Ba2TiCuN (P4/mmm) | LDA | calculated band gap 0.00 eV
elpasolite K2NaAlF6 | r2SCAN | calculated band gap 8.24 eV
ZrSiO4 (I41/amd), +2% biaxial strain in the (110) plane | PBEsol | calculated band gap 4.56 eV; vs lab value: unstrained ZrSiO4 (I41/amd): band gap = 7.1 eV (estimate from synchrotron-excited luminescence spectra)
La2PtPdP2 (P-6m2), (0001) in-plane biaxial strain of +1% | SOGGA | calculated band gap 0.00 eV
TiNi2Pb (Fm-3m) | HSE06 | calculated band gap 0.00 eV
TiTaRuAl5 (P4/mmm) | r2SCAN | calculated band gap 0.00 eV
cubic perovskite BaZrO3, -2% axial strain in the [001] direction | optB88-vdW | calculated band gap 3.17 eV; vs lab value: unstrained BaZrO3 (cubic perovskite, Pm-3m): band gap = 5.3 eV
Sr2Y2AgAuSe2Te4 (Amm2) | DD-r2SCANH+SOC | calculated band gap 1.64 eV
ordered Ca0.25Sr0.75S (P4/mmm), (100) in-plane biaxial strain of -1.5% | PBEsol | calculated band gap 2.15 eV
SrIn2SnO6 (R3) | HSE06 | calculated band gap 3.07 eV
Mo4Cr (P-1) | HSE06 | calculated band gap 0.00 eV
BaCF (C2/m), (001) in-plane biaxial strain of +2.4% | HSE06 | calculated band gap 4.49 eV